When trigonal F₆LiRu in P312 (biaxially strained by +1% in the (112̄0) plane) is calculated with GGA-PBEsol, the max. atomic spin moment ms is 1.717 μ_B, the energy relative to the unstrained structure is 0.436 meV atom⁻¹ and the half-trace of the in-plane stress tensor (compression negative) is 0.561 GPa.
When tetragonal Ca₂N₂Ni in I4/mmm is calculated with LDA, the max. atomic spin moment ms is 0.857 μ_B.
We ran HISS on monoclinic BrSeV in P2₁/m and found that its max. atomic spin moment ms is 2.116 μ_B.
When rhombohedral F₆MnZn in R3̄ is calculated with HSE06, the max. atomic spin moment ms is 2.654 μ_B.
When monoclinic CrLa₂MoO₈ in C2 (uniaxially strained by +1% along [001]) is calculated with AM05, the max. atomic spin moment ms is 1.623 μ_B.
When triclinic Cr₂MnSe₄ in P1̄ (biaxially strained by -1% in the (001) plane) is calculated with LDA, the max. atomic spin moment ms is 4.180 μ_B.
When cubic GeNi₂O₄ in Fd3̄m (biaxially strained by -1% in the (001) plane) is calculated with r2SCAN+rVV10, the max. atomic spin moment ms is 1.672 μ_B, the energy relative to the unstrained structure is 2.070 meV atom⁻¹ and the half-trace of the in-plane stress tensor (compression negative) is -3.415 GPa. In experiments on unstrained GeNi2O4 (cubic, Fd-3m), the ordered moment is 2.2 μB (for Ni, 4.2 K).
When rhombohedral GdO₂Sc in R3̄m (at a pressure of 4 GPa) is calculated with r2SCAN50, the max. atomic spin moment ms is 6.854 μ_B.
We ran HSE12 on trigonal Se₄Te₂VW₂ in P3m1 and found that its max. atomic spin moment ms is 1.448 μ_B.
When trigonal Mn₂Sb₂Sr in P3̄m1 (biaxially strained by +1% in the (0001) plane) is calculated with HSE06 (remark: not the ground state; doubtful: it relaxed to a cell whose proportions differ from the given one's by over 8%), the max. atomic spin moment ms is 4.707 μ_B, the energy relative to the unstrained structure is 1.809 meV atom⁻¹ and the half-trace of the in-plane stress tensor (compression negative) is 0.950 GPa.
When CuCrSe2 in R3m (at 10 GPa) is calculated with HSE06, the max. atomic spin moment ms is 3.019 μ_B.
We ran mTASK on orthorhombic AlF₅Mn in Immm and found that its max. atomic spin moment ms is 4.753 μ_B. In experiments on AlF5Mn (phase not stated), the ordered moment is 4.05 μB (for Mn, 1.2 K).
When NiTa2S2O4 in Cm is calculated with HSE06, the max. atomic spin moment ms is 1.703 μ_B.
When monoclinic MnNbO₇Sc₂ in Cm is calculated with r²SCAN, the max. atomic spin moment ms is 3.252 μ_B.
We ran HSE06 on tetragonal Cu₂NiS₄Si in I4̄2m (remark: not the ground state) and found that its max. atomic spin moment ms is 1.238 μ_B.
When Rb2CrF5 in P4/mmm is calculated with PBEsol+U, the max. atomic spin moment ms is 2.922 μ_B.
We ran mBJ on trigonal AsF₆InV in P3 and found that its max. atomic spin moment ms is 2.776 μ_B.
We ran r²SCAN on orthorhombic MgO₃V in Cmcm (-3% axial strain along [001] at fixed cross-section) and found that its max. atomic spin moment ms is 0.783 μ_B, its energy relative to the unstrained structure is 9.985 meV atom⁻¹ and its σ (uniaxial, tension positive) is -7.827 GPa.
We ran r²SCAN on rhombohedral F₆FeIn in R3̄ (remark: not the ground state) and found that its max. atomic spin moment ms is 4.194 μ_B.
We ran LDA on MnSiO3 in Pmma (remark: not the ground state) and found that its max. atomic spin moment ms is 3.946 μ_B.
We ran LDA+U on Ni₂O₄Si spinel (+3% (111) biaxial strain, out-of-plane dimension fixed) and found that its max. atomic spin moment ms is 1.759 μ_B. Experiment gives unstrained Ni2O4Si (Pnma) an ordered moment of 2.03 μB (for Ni, 2 K, neutron powder diffraction).
When rhombohedral F₆NiRh in R3̄ (+2.4% (0001) biaxial strain, out-of-plane dimension fixed) is calculated with sX-LDA, the max. atomic spin moment ms is 1.851 μ_B.
When trigonal BaMnO₆W in P312 (uniaxially strained by -2% along [112̄0]) is calculated with r²SCAN, the max. atomic spin moment ms is 2.637 μ_B, the energy relative to the unstrained structure is 2.591 meV atom⁻¹ and the σ (uniaxial, tension positive) is -2.823 GPa.
We ran GGA-PBEsol on stannite CoCu₂GeSe₄ and found that its max. atomic spin moment ms is 1.790 μ_B.
When LiFeBr4 in I-4 is calculated with r²SCAN, the max. atomic spin moment ms is 3.868 μ_B.
We ran HSE06 on trigonal Cl₆CsMoNa in P312 (+2.4% (0001) biaxial strain, out-of-plane dimension fixed) and found that its max. atomic spin moment ms is 1.714 μ_B.
When trigonal CaF₆InV in P312 is calculated with r2SCANh, the max. atomic spin moment ms is 1.658 μ_B.
We ran HSE06 on monoclinic CuGe₃NiO₈ in Cm (-2.25% (100) biaxial strain, out-of-plane dimension fixed) and found that its max. atomic spin moment ms is 1.730 μ_B and its half-trace of the in-plane stress tensor (compression negative) is -12.47 GPa.
When rhombohedral F₆NiPb in R3̄ is calculated with LDA, the max. atomic spin moment ms is 1.612 μ_B.
When Ni4SnSiO8 in F-43m is calculated with r2SCAN+rVV10, the max. atomic spin moment ms is 1.668 μ_B.
When monoclinic CoN₂S₂Si₂ in C2/m (at a pressure of 2 GPa) is calculated with revTPSS, the max. atomic spin moment ms is 0.977 μ_B.
We ran r²SCAN on tetragonal Mg₃RhSc₄ in P4/mmm (remark: doubtful) and found that its max. atomic spin moment ms is 0.230 μ_B.